DFT results

In the lab, CuAu3 (Pm-3m) shows a volume of 17.07 Å³/atom (diffraction).
Task: estimate the AM05 result for CuAu₃ in P6₃/mmc, hexagonal.
Answer: volume 15.6 Å³/atom

Task: estimate the WC result for Nb2Zr4B3C in C2.
Answer: volume 15.4 Å³/atom

Q: What does r2SCAN+rVV10 give for MoNiO₃ in R3̄, rhombohedral (under biaxial strain of +2% in the (0001) plane)?
A: The volume is 10.3 Å³/atom.

Task: estimate the PBEsol result for NbTi₃C₂N₂ in Cmmm, orthorhombic.
Answer: volume 9.9 Å³/atom

Task: estimate the HSE12s+SOC result for Cu₂Pt₃Ca in P6/mmm, hexagonal.
Answer: volume 17.0 Å³/atom

Task: estimate the r²SCAN result for Si₂CGe in P4̄m2, tetragonal (-1.5% [100] uniaxial strain).
Answer: volume 15.0 Å³/atom

Q: What does r2SCAN+D3(BJ) give for GeSbTe₃ in R3̄, rhombohedral?
A: The volume is 32.7 Å³/atom.

Q: What does LDA give for Cu₂Cd₂Ca₃As₄ in P3̄m1, trigonal (under biaxial strain of -2.25% in the (112̄0) plane)?
A: The volume is 19.8 Å³/atom.

When unstrained HgS (P3221) is measured, the volume is 23.55 Å³/atom (diffraction).
Q: What does rVV10 give for cinnabar (HgS) in P3221 (-1.6% biaxial strain in the (11-20) plane)?
A: The volume is 24.6 Å³/atom.

Task: estimate the optB86b-vdW result for Cu₃Mg₃Ge in R3̄m, rhombohedral.
Answer: volume 16.7 Å³/atom

Q: What does PBEsol give for HfMg₂O₄ in Fd3̄m, cubic (under 12 GPa)?
A: The volume is 10.6 Å³/atom.

Q: What does r2SCAN+SOC give for Zn₃Ru₆TaZr₂ in Cmmm, orthorhombic?
A: The volume is 15.0 Å³/atom.

Q: What does MACE-MPA-0 (machine-learned potential) give for Sn₂Na₂O₅ in C2/m, monoclinic?
A: The volume is 16.9 Å³/atom.

Task: estimate the r2SCAN+D4+SOC result for Ca₃Na₃AsSb₂ in P6̄2m, hexagonal.
Answer: volume 27.1 Å³/atom

Task: estimate the optB88-vdW result for Ga₃Ag₂Ba in P6/mmm, hexagonal.
Answer: volume 22.0 Å³/atom

Q: What does PET-MAD-S 1.6 (machine-learned potential) give for SrBaF₂Br₂ in P4mm, tetragonal?
A: The volume is 23.7 Å³/atom.

Q: What does mBEEF give for chalcopyrite MgSiAs2 in I-42d?
A: The volume is 23.3 Å³/atom.

Q: What does HSE06 give for BaSrZr2O6 in Imm2?
A: The volume is 14.3 Å³/atom.

Task: estimate the OFR2 result for BiLuSr₂O₆ in Fm3̄m, cubic.
Answer: volume 14.8 Å³/atom

Task: estimate the SG4 result for CdZnOS in Cc, monoclinic.
Answer: volume 17.4 Å³/atom

Q: What does SOGGA give for ordered InP₀.₇₅Sb₀.₂₅ in Amm2, orthorhombic?
A: The volume is 27.3 Å³/atom.

Task: estimate the PBEsol result for Ba3TaNbO8 in R3m.
Answer: volume 17.0 Å³/atom

Q: What does PET-MAD-S 1.6 (machine-learned potential) give for Rb₂FrI₃ in P3̄m1, trigonal?
A: The volume is 54.9 Å³/atom.

Task: estimate the HSE06 result for InZnTiHf in P4mm, tetragonal (under biaxial strain of -1.2% in the (001) plane).
Answer: volume 18.4 Å³/atom